PBEsol gives GaZr₃ [Pm3̄n, cubic] a Poisson's ratio (Voigt–Reuss–Hill average) of 0.281, a polycrystalline longitudinal sound velocity of 5.105 km/s, a transverse elastic wave velocity in the polycrystal of 2.818 km/s and a Debye temperature derived from elastic moduli of 344.0 K.
LDA predicts that RuTaVW [F4̄3m, cubic] has a Poisson's ratio (Voigt–Reuss–Hill average) of 0.318, a polycrystalline longitudinal sound velocity of 5.431 km/s, a transverse elastic wave velocity in the polycrystal of 2.805 km/s and a Debye temperature derived from elastic moduli of 383.4 K.
As measured, Bi2Pt (cubic beta phase, Pa-3) has a Debye temperature of 199 K (single crystal, calorimetric, relaxation calorimetry). r2SCAN gives Bi2Pt [Fm-3m] a Poisson's ratio (Voigt–Reuss–Hill average) of 0.379, a polycrystalline longitudinal sound velocity of 3.146 km/s, a transverse elastic wave velocity in the polycrystal of 1.390 km/s and a Debye temperature derived from elastic moduli of 156.9 K.
PBEsol predicts that CaGa₂NiRu [I4̄m2, tetragonal] has a Poisson's ratio (Voigt–Reuss–Hill average) of 0.323, a polycrystalline longitudinal sound velocity of 4.707 km/s, a transverse elastic wave velocity in the polycrystal of 2.405 km/s and a Debye temperature derived from elastic moduli of 311.2 K.
r2SCAN predicts that Pd2AlGaTe8 [P-1] has a Poisson's ratio (Voigt–Reuss–Hill average) of 0.347, a polycrystalline longitudinal sound velocity of 3.067 km/s, a transverse elastic wave velocity in the polycrystal of 1.483 km/s and a Debye temperature derived from elastic moduli of 166.9 K.
PBEsol gives GaRh₂Zr [I4/mmm, tetragonal] a Poisson's ratio (Voigt–Reuss–Hill average) of 0.343, a polycrystalline longitudinal sound velocity of 5.439 km/s, a transverse elastic wave velocity in the polycrystal of 2.658 km/s and a Debye temperature derived from elastic moduli of 358.5 K.
PBEsol predicts that AuSr₂Zn [Amm2, orthorhombic] has a Poisson's ratio (Voigt–Reuss–Hill average) of 0.311, a polycrystalline longitudinal sound velocity of 2.937 km/s, a transverse elastic wave velocity in the polycrystal of 1.537 km/s and a Debye temperature derived from elastic moduli of 166.3 K.
r2SCAN gives MoRuV₂ [Fm3̄m, cubic] a Poisson's ratio (Voigt–Reuss–Hill average) of 0.295, a polycrystalline longitudinal sound velocity of 6.856 km/s, a transverse elastic wave velocity in the polycrystal of 3.697 km/s and a Debye temperature derived from elastic moduli of 512.1 K.
HSE06 gives Cu₄PtTi [F4̄3m, cubic] a Poisson's ratio (Voigt–Reuss–Hill average) of 0.347, a polycrystalline longitudinal sound velocity of 4.840 km/s, a transverse elastic wave velocity in the polycrystal of 2.343 km/s and a Debye temperature derived from elastic moduli of 334.9 K.
WC gives CsRbTe [F-43m] a Poisson's ratio (Voigt–Reuss–Hill average) of 0.321, a polycrystalline longitudinal sound velocity of 2.331 km/s, a transverse elastic wave velocity in the polycrystal of 1.197 km/s and a Debye temperature derived from elastic moduli of 105.8 K.
HSE06 predicts that AlCu₄Ta [F4̄3m, cubic] has a Poisson's ratio (Voigt–Reuss–Hill average) of 0.363, a polycrystalline longitudinal sound velocity of 4.761 km/s, a transverse elastic wave velocity in the polycrystal of 2.207 km/s and a Debye temperature derived from elastic moduli of 311.8 K.
r2SCAN predicts that MgS₂ [Pa3̄, cubic] has a Poisson's ratio (Voigt–Reuss–Hill average) of 0.239, a polycrystalline longitudinal sound velocity of 6.929 km/s, a transverse elastic wave velocity in the polycrystal of 4.059 km/s and a Debye temperature derived from elastic moduli of 503.2 K.